Computed values

When layered hexagonal MgMoN2 (elements: metals) is calculated with r2SCAN, the formation energy E_f of the most favorable swap defect between two different elements is 5.75 eV.
We ran r2SCAN on trigonal Zr8Os13Si3 (#164) and found that its volume is 16.4 A^3/atom.
When CaAgMo2O8 (C2) is calculated with r2SCAN+U, the theoretical Eg is 0.46 eV.
We ran HSE06 on cubic K2BiNbO6 (#225) and found that its theoretical Eg is 1.95 eV.
When monoclinic InGaN2 (#5) is calculated with r2SCAN, the net magnetic moment μ is 0.00 μB/atom.
We ran HSE06 with spin-orbit coupling where it matters, at 300 K on trigonal Al4Mo2O9 (#165) (carriers: electrons) (remark: without spin-orbit coupling) and found that its m*_DOS,e (HSE06) is 8.62 m_e.
When orthorhombic BiSbO3 (#18) is calculated with r2SCAN, the ρ_calc is 7.14 g/cm^3.
We ran r2SCAN+U on La5W2O12 (C2/m) and found that its theoretical Eg is 1.02 eV.
When rhombohedral Rb7Ga(BF4)Br7 (#160) is calculated with r2SCAN+rVV10, the hole self-trapping energy is 1.43 eV and the STH level depth is 3.02 eV.
We ran r2SCAN on hexagonal WMo3N6 (#193) (rich: N) and found that its surface formation energy of the most favourable termination of the easiest face at the N-rich extreme is 2.26 J m⁻².
We ran r2SCAN+rVV10 on triclinic MoZn4In7Sn4Sb15Br (#1) and found that its formation energy from the elements is -0.07 eV/atom.
When orthorhombic Y2Ge5(001) (#71) is calculated with r2SCAN, the γ_surf is 1.01 J m⁻².
We ran r2SCAN+rVV10 on the (10-2) surface of YSb3Te6 (P21/m) and found that its γ_surf is 0.28 J m⁻².
When Rh6CdIn5 (Cmmm) is calculated with r2SCAN, the formation energy from the elements is -0.49 eV/atom.
We ran r2SCAN on tetragonal K2HgO2 (#139) and found that its ρ_calc is 4.87 g/cm^3, its formation energy ΔEcp relative to the most competing phases is -224 meV per atom and its crystal binding energy relative to isolated atoms is 2.77 eV/atom.
When trigonal CuSbTe (#156) is calculated with revTPSS, the ρ_calc is 6.95 g/cm^3 and the electronic DOS g(EF) is 0.38 per eV per atom.
When Pt4Ag3Au5 (P-62m) is calculated with PBEsol, the net magnetic moment μ is 0.00 μB/atom.
When orthorhombic Nd7VO4Se8 (#55) is calculated with r2SCAN, the volume is 22.9 A^3/atom. Experimentally, Nd7VO4Se8 (Pbam) has a volume of 22.28 Å³/atom (diffraction).
We ran G₀W₀@r2SCAN on orthorhombic Al8CON6 (#31) and found that its theoretical QP gap at the G0W0 level is 5.64 eV.
When cubic Rb3Ga13As10 (#200) is calculated with HSE06, the theoretical minimum direct band gap is 0.23 eV.
When monoclinic Zn2(NH2)F3 (#5) is calculated with r2SCAN, the hole self-trapping energy is 1.46 eV and the STH level depth is 3.39 eV.
We ran HSE06 on trigonal Ge3TeSe2 (#156) and found that its theoretical minimum direct band gap is 0.90 eV.
When Tl2Ru2O7 pyrochlore is calculated with HSE06, the theoretical minimum direct band gap is 1.13 eV.
We ran r2SCAN on the (13-1) surface of Zr3H5 (C2/m) and found that its γ_surf is 1.55 J m⁻².